Calculated properties

Compound	Space group	Method	Remark	Volume [Å³/atom]	observed
Ti12AlCd3P2	#174	r2SCAN meta-GGA	-	17.1	-
Mg2Nb2O7	#12	HSE06 hybrid DFT	-	13.5	-
Al5P3Sb2	#44	GGA-PBEsol	-	23.5	-
MgBe2Hg9S6Te6	#8	r2SCAN meta-GGA	-	28.1	-
Ir3Zn	#139	PET-OMAD-S (machine-learned potential)	-	13.8	-
PdAsO4	#109	GGA-PBEsol	-	10.5	-
Sc2Ru3In	#65	GGA-PBEsol	-	16.0	-
NbMoAs4	P2/m	GGA-PBEsol	-	17.1	-
K2TlCl3	Immm	HSE06 hybrid DFT	-	32.8	-
Mn2Ni10AlGa3	#38	GGA-PBEsol	-	11.3	-
Co2Pd	P-62m	CHGNet 0.3.0 (machine-learned potential)	-	12.6	-
HfRhSi	Pnma	r2SCAN meta-GGA	-	15.6	-
Mn (elemental manganese)	#166	PET-OMat-S (machine-learned potential)	-	10.8	Mn (I-43m): volume = 12.21 Å³/atom (298 K, diffraction)
BaCaMn2O5	#123	GGA-PBEsol	not the ground state	12.2	-
SrMg5Sn2O	#8	r2SCAN meta-GGA	-	21.6	-
CaRuPb2O6	#14	GGA-PBEsol	doubtful	13.4	-
W3B2	#127	GGA-PBEsol	-	11.4	-
VTaGe	P-62m	optPBE-vdW	-	15.6	-
Ta4NbW5	Cmmm	PET-MAD-S 1.6 (machine-learned potential)	-	16.9	-
Mg3ZnS3Te	#25	r2SCAN meta-GGA	-	24.1	-
Cu4Zn2SnGeSe8	#38	MACE-MPA-0 (machine-learned potential)	-	23.3	-
GaSF	#156	SevenNet-l3i5+D3(BJ) (machine-learned potential)	-	19.5	-
Ir7Cd	#71	r2SCAN meta-GGA	-	14.7	-
Ba2Ga3Al4Si	P-4m2	r2SCAN+D3(BJ)	-	22.1	-
BaSr4Ca8	#12	GGA-PBEsol	-	45.3	-
Ga5AlSb4As2	#1	r2SCAN meta-GGA	-	26.8	-
La3YAu4Ge4	C2/m	PET-OMAD-S (machine-learned potential)	-	22.5	-
LiZnCl3	#12	r2SCAN+D3(BJ)	-	22.2	-
MgPd8	#139	GGA-PBEsol	-	14.7	-
Ti8Si2C3N	#8	r2SCAN meta-GGA	-	12.5	-
Nb2S5	C2/c	GGA-PBEsol	-	20.2	-
MgCd2Se3	#12	r2SCAN meta-GGA	-	22.2	-